Computed values

Task: estimate the PBEsol result for monoclinic ScMo2Cr (P2/m) (ε_biax = -2% in the (100) plane).
Answer: volume 15.0 Å^3/atom

Q: What does rigid-ion Morse (force field) give for SrSnO3 (Imma)?
A: The volume is 13.4 Å^3/atom.
When SrSnO3 (Pnma) is measured, the volume is 13.13 Å³/atom (diffraction).